DFT results

TM run on SnSb2Te4 (space group R-3m, rhombohedral), under 3 GPa (remark: doubtful: the gap is so narrow that the bands may be crossed or inverted) finished: calculated band gap = 0.0 eV
HSE06 run on Pb4SnS5 (space group R-3m), +4.5% shear strain between [11-20] and [1-100] finished: calculated smallest direct gap = 0.566 eV
MACE-MPA-0 (machine-learned potential) run on Co3Mn (space group P4/mmm, tetragonal) finished: shear modulus (Hill average) = 66.06 GPa, Young's modulus (Hill average) = 175.5 GPa, elastic constant C11 = 196.9 GPa, elastic constant C12 = 164.2 GPa, elastic constant C13 = 151.5 GPa, elastic constant C33 = 204.2 GPa
HSE06+D3 run on C2H6Se6 (space group P21/c), -1.5% uniaxial strain along [010], other dimensions held finished: mean distance to the nearest neighbour = 1.517 Å, shortest distance from C to its first shell of neighbours = 1.461 Å, longest distance from C to its first shell of neighbours = 1.461 Å
r2SCAN run on Sn4GeSiC2 (space group Pm, monoclinic), under 8 GPa finished: lattice constant a = 6.340 Å, lattice constant b = 3.749 Å, lattice constant c = 6.786 Å, density = 6.173 g/cm³, mean distance to the nearest neighbour = 2.080 Å, shortest distance from Sn to its first shell of neighbours = 2.185 Å
r2SCAN run on 1T-niobium(IV) telluride (space group P-3m1, trigonal), -2.4% axial strain in the [11-20] direction finished: density of states within about 0.2 eV of the Fermi level = 0.619 states/eV per atom, mean Fermi velocity = 4.676 10⁵ m/s
PBEsol run on Ga8N3Sb5 (space group P3m1, trigonal) finished: density of states within about 0.4 eV of the Fermi level = 0.233 states/eV per atom
LDA+U run on UO3 (space group Pm-3m) finished: calculated smallest direct gap = 2.557 eV [measured: UO3 (P21): band gap = 2.17 eV (experimental value quoted from Idriss)]
r2SCAN run on In2GaFe5 (space group P4/mmm, tetragonal), under 5 GPa finished: change in volume = -3.927 %
PBEsol run on alpha-trilithium nitride, biaxial ε∥ = -1%, (0001) plane finished: energy relative to the unstrained cell = 1.104 meV/atom, mean in-plane stress, positive in tension = -1.661 GPa
HSE06 run on SrCuSn (space group P63/mmc) finished: lowest optical phonon at the zone centre (negative if imaginary) = 54.54 cm⁻¹
LDA run on V2Sc2SiGe (space group I4mm, tetragonal) finished: density of states within about 0.2 eV of the Fermi level = 1.190 states/eV per atom
PBEsol run on cesium hexabromotungstate(IV) (Cs2WBr6) (space group Fm-3m, cubic) finished: volume = 33 Å³ per atom [measured: volume = 34.34 Å³/atom (diffraction)]
r2SCAN run on NiMoTi2 (space group P4/mmm, tetragonal) finished: bulk modulus = 171 GPa
r2SCAN+rVV10 run on Pb3ZnLa5 (space group P6_3/mcm, hexagonal), biaxial ε∥ = +1.6%, (0001) plane finished: density of states within about 0.4 eV of the Fermi level = 1.015 states/eV per atom, energy relative to the unstrained cell = 5.813 meV/atom, mean in-plane stress, positive in tension = 1.792 GPa
rev-vdW-DF2 run on PtS2Cl6 (space group P-1), at 4 GPa finished: volume = 21 Å³ per atom